rock salt lutetium monobismuthide (space group Fm$\bar{3}$m), -1% uniaxial strain parallel to [001] / rev-vdW-DF2 / volume 29.7 Å³/atom
In$_{2}$K$_{3}$Br$_{5}$ (space group I4/mmm) / evGW@r2SCAN / calculated band gap 3.60 eV
AuRuP (space group F$\bar{4}$3m) / PET-OMat-S (machine-learned potential) / shear modulus (Hill average) 38.21 GPa / Young's modulus (Hill average) 106.8 GPa / elastic constant C11 258.4 GPa / elastic constant C12 131.0 GPa / elastic constant C44 26.78 GPa / Poisson's ratio (Hill average) 0.397
La$_{2}$MgSiO$_{6}$ (space group R$\bar{3}$), (0001) plane strained biaxially by -2.4% / HSE06 / volume 10.6 Å³/atom
Zr$_{2}$Pr$_{2}$O$_{5}$S$_{2}$ (space group I4/mmm), +3% equibiaxial strain in (001), other strain components zero / HSE06 / calculated band gap 3.27 eV
Al$_{4}$Ga$_{2}$P$_{5}$As (space group P3m1), (0001) plane strained biaxially by -4.5% / PET-OMAD-S (machine-learned potential) / energy relative to the unstrained cell 47.95 meV/atom / mean in-plane stress, positive in tension -8.667 GPa
Ni$_{5}$Pt$_{7}$ (space group Pmm2) / HSE12 / net moment 0.64 μB/atom
ZnAg$_{2}$SiO$_{4}$ (space group Pc), (010) plane strained biaxially by +0.5% / PBEsol / volume 12.8 Å³/atom; vs lab value: unstrained ZnAg2SiO4 (Pc): volume 12.98 Å³/atom (diffraction)
Sr$_{4}$SO$_{3}$ (space group P$\bar{4}$3m) / r2SCAN / density 3.585 g/cm³ / mean distance to the nearest neighbour 2.500 Å / lattice constant a 5.842 Å / mean distance from the Sr site to its 4 nearest neighbours 2.537 Å
Pb3Ge12Si (space group R3m) / SCAN (remark: doubtful: it includes the strain energy of another functional's geometry) / energy of formation 0.16 eV/atom
Al$_{2}$Ga$_{4}$As$_{3}$P$_{3}$ (space group P3m1) / PBEsol (remark: doubtful) / static permittivity 13.2
Lu$_{5}$LaN$_{6}$ (space group C2/m) / PBEsol / density of states within about 0.4 eV of the Fermi level 0.080 states/eV per atom